DFT results

| formula | space group | system | measured | theory | remark | result |
|---|---|---|---|---|---|---|
| Li₂Ag₃In₃ | Cm, no. 8 | +1.5% biaxial strain in the (001) plane | - | PBEsol | doubtful: the k-mesh, or the interpolation on it, may be too coarse | average DOS within approximately ±0.2 eV of the Fermi level 0.309 states/eV per atom |
| Co | Fm3̄m, no. 225 | - | bulk modulus 182 GPa (300 K) | LDA | - | compression modulus 263 GPa |
| ordered Ta₀.₅Nb₀.₅Sb | Imm2, no. 44 | - | - | MACE-MPA-0 (machine-learned potential) | without LO-TO splitting | maximum zone-center phonon frequency (no LO-TO splitting) 211 1/cm |
| L12 LaTl₃ | Pm3̄m, no. 221 | - | - | PBE | doubtful | average DOS within approximately ±0.2 eV of the Fermi level 0.515 states/eV per atom; average Fermi velocity 5.788 10⁵ m/s |
| InLi₃S₂ | Cmme, no. 67 | - | - | SevenNet-l3i5 (machine-learned potential) | - | lowest optical-branch frequency at the BZ center (negative for an imaginary mode) -68.21 1/cm |
| Ta2Nb2VN5 | Imm2 | - | - | PBEsol | - | average DOS within approximately ±0.2 eV of the Fermi level 0.431 states/eV per atom |
| TiMo2SnS8 | C2/m | - | - | r2SCAN | - | mean atomic volume 21 Å^3/atom |
| AlB₅P₆ | Cm, no. 8 | - | - | GFN1-xTB (tight binding) | without LO-TO splitting | maximum zone-center phonon frequency (no LO-TO splitting) 735 1/cm |
| LaYO3 | P-3m1 | - | - | PBEsol | - | CBM effective mass 1.04 m0 |
| AgMnVF₆ | C2, no. 5 | - | - | PBE+U | - | formation enthalpy -2.7 eV/atom |
| Tl₉Sb₂AsS₉ | P3m1, no. 156 | +2% biaxial strain in the (11-20) plane | - | PET-OMAD-S (machine-learned potential) | - | strain energy E_s 2.352 meV/atom; average of the two in-plane principal stresses (tension taken as positive) 0.682 GPa |
| Ga5AlP6 | P3m1 | -0.5% uniaxial strain along [1-100] | - | HSE06@PBE | - | theoretical direct gap E_g,dir 2.158 eV |
| BaGe₆N₈ | Imm2, no. 44 | - | - | PBEsol | - | CBM effective mass 0.77 m0 |
| Ga | C2/c | - | volume 18.54 Å³/atom (248 K, diffraction) | PBE | - | mean atomic volume 19 Å^3/atom |
| TaTi2NbSi8 | Amm2 | - | - | PBEsol | - | mean atomic volume 14 Å^3/atom |
| MgMn8O13 | R-3 | - | - | r2SCAN | - | largest local magnetic moment (spin contribution) 4.000 Bohr magnetons |